{"compound": "IrBa2H5", "space_group": "P4/nmm, no. 129", "method": "r2SCAN", "volume [Å³ per atom]": 16.4}
{"compound": "BaF2", "space_group": "P21/m", "method": "HSE06", "volume [Å³ per atom]": 19.3, "observed": "BaF2 (Fm-3m): volume 19.86 Å³/atom (diffraction)"}
{"compound": "Ag6RbSb3", "space_group": "Cm, no. 8", "method": "PBEsol", "volume [Å³ per atom]": 26.4}
{"compound": "Co3YB", "space_group": "Pm-3m, no. 221", "system": "spin-restricted", "method": "r2SCAN", "volume [Å³ per atom]": 12.1}
{"compound": "Ba2YAlSe5", "space_group": "Cmc21", "method": "r2SCAN+rVV10", "volume [Å³ per atom]": 29.1}
{"compound": "Ti2La3N5Cl2", "space_group": "I4/mmm, no. 139", "method": "r2SCAN", "volume [Å³ per atom]": 16.1}
{"compound": "tungsten oxytribromide", "space_group": "C2/m, no. 12", "method": "r2SCAN+U+rVV10", "volume [Å³ per atom]": 25.4}
{"compound": "HgMnWBr7", "space_group": "C2", "method": "r2SCAN+U+rVV10", "volume [Å³ per atom]": 30.2}
{"compound": "PuHg2F8", "space_group": "C2, no. 5", "method": "r2SCAN", "volume [Å³ per atom]": 15.0}
{"compound": "ScRhSiH", "space_group": "Pnma", "method": "r2SCAN", "volume [Å³ per atom]": 12.2}
{"compound": "RhScSi2", "space_group": "Cmcm, no. 63", "method": "r2SCAN", "volume [Å³ per atom]": 15.1, "observed": "RhScSi2 (Pnma): volume 15.06 Å³/atom (diffraction)"}
{"compound": "BeSc3C", "space_group": "Pm-3m, no. 221", "method": "r2SCAN", "volume [Å³ per atom]": 17.8}